Calculated properties

AlSbO4 in P21 / r2SCAN / E$_{form}$ -2.0 eV/atom
SrPt2In2 in I4/mmm / r2SCAN / ρ$_{ph}$(300 K) in the ab plane 12.98 uOhm cm / phonon-limited electrical resistivity ρ$_{c}$ at 300 K 15.59 uOhm cm / electron-phonon coupling parameter 0.423 / mean free path of electrons at 300 K 9.396 nm
Co2Pt in P-3m1 / EAM (force field) / highest Γ-point phonon frequency of the simulation cell 276.2 cm⁻¹
triclinic Cd$_{2}$SnPbGe$_{2}$P$_{2}$As$_{2}$ in P1, (100) in-plane biaxial strain of -1.6% / r2SCAN / unit cell dimension a 6.416 angstrom / lattice parameter b 6.445 angstrom / c-axis lattice parameter 6.544 angstrom / crystallographic density D$_{x}$ 6.272 g/cm3 / average distance from each atom to its closest neighbor 2.512 angstrom / min. P–1NN distance 2.419 angstrom
rhombohedral Pb$_{4}$SnSe$_{5}$ in R$\bar{3}$m / PBEsol / minimum optical phonon frequency ω$_{min}$ at the Γ point (imaginary modes negative) 33.75 cm⁻¹
orthorhombic ScNbO$_{4}$ in Cmc2$_{1}$ / TM / calculated minimum direct band gap 3.381 eV; vs experiment: ScNbO4 (monoclinic wolframite-type, P2/c): band gap = 4.8 eV (powder, UV-vis diffuse reflectance)
tetragonal GaB$_{4}$P$_{4}$Sb in I$\bar{4}$ / MS-B86bl / V/N 14 A^3/atom
Ti2AlSiGe in Imm2 / PET-OMat-S (machine-learned potential) / G$_{H}$ 54.14 GPa / Young's modulus E in the Hill approximation 141.9 GPa / isotropic Poisson ratio (VRH) 0.311 / polycrystalline P-wave velocity 6.460 km/s / S-wave velocity of the polycrystalline material 3.386 km/s / Debye temperature from elastic constants 450.2 K
cubic TaNbMoPd in F$\bar{4}$3m / MACE-MPA-0 (machine-learned potential) / minimum optical phonon frequency ω$_{min}$ at the Γ point (imaginary modes negative) 139.7 cm⁻¹
indium gallium aluminum nitride InGaAl2N4 in #25 / r²SCAN+SOC / E$_{form}$ -0.9 eV/atom
Ba4SrAu2O8 in I4/mmm / r2SCAN / effective mass of electrons 0.63 m0
tetragonal BaSrCa$_{2}$As$_{2}$O in I4mm / RS-DDH / calculated minimum direct band gap 1.556 eV